spinel ZnGa2O4 in Fd-3m, -1% uniaxial strain along [111] | PBEsol (remark: without LO-TO splitting) | top zone-centre optical mode 687 cm⁻¹ [experimental value: unstrained ZnGa2O4 (Fd-3m): highest zone-centre phonon = 706 cm⁻¹ (powder, Raman)]
ZrGe (zirconium monogermanide) in Cmcm, orthorhombic, +3% biaxial strain in the (001) plane, other dimensions held | LDA (remark: without LO-TO splitting) | top zone-centre optical mode 238 cm⁻¹
ZnBeHgTe₃ in P3m1, trigonal | r2SCAN (remark: without LO-TO splitting) | top zone-centre optical mode 462 cm⁻¹
Cd₂Ti in P6/mmm, hexagonal | PBEsol (remark: without LO-TO splitting) | top zone-centre optical mode 187 cm⁻¹
Cu₂LiKBr₄ in I222, orthorhombic, +1% uniaxial strain along [010], other dimensions held | PBEsol (remark: without LO-TO splitting) | top zone-centre optical mode 304 cm⁻¹
Hg₂SeTe in P3m1, trigonal, at 0.5 GPa | PBEsol (remark: without LO-TO splitting) | top zone-centre optical mode 171 cm⁻¹
Cu₄AgLi₅ in Cmmm, orthorhombic | MACE-MPA-0 (machine-learned potential) (remark: without LO-TO splitting) | top zone-centre optical mode 406 cm⁻¹
K₂ClBr in R-3m, rhombohedral | PBEsol (remark: without LO-TO splitting) | top zone-centre optical mode 148 cm⁻¹
Al₂ZnZr in P4/mmm, tetragonal, at 1.5 GPa | PBEsol (remark: without LO-TO splitting) | top zone-centre optical mode 339 cm⁻¹
PdCa₂H₄ in I4/mmm, tetragonal | PBEsol (remark: without LO-TO splitting) | top zone-centre optical mode 1776 cm⁻¹
CdAg₂SiS₃Se in Cm, monoclinic | PBEsol (remark: without LO-TO splitting) | top zone-centre optical mode 490 cm⁻¹
zinc-blende beryllium monosulfide in F-43m, cubic | PBEsol (remark: without LO-TO splitting) | top zone-centre optical mode 579 cm⁻¹
TiScP in P4/nmm, tetragonal | PBEsol (remark: without LO-TO splitting) | top zone-centre optical mode 369 cm⁻¹
AlZn₂NO₂ in Cmc2₁, orthorhombic | r2SCAN+D3(BJ) (remark: without LO-TO splitting) | top zone-centre optical mode 793 cm⁻¹
HgCd₃S₂Te₂ in P3m1, trigonal, -1% uniaxial strain along [0001] | PBEsol (remark: without LO-TO splitting) | top zone-centre optical mode 275 cm⁻¹
IrRhCuGa in F-43m | r2SCAN (remark: without LO-TO splitting) | top zone-centre optical mode 230 cm⁻¹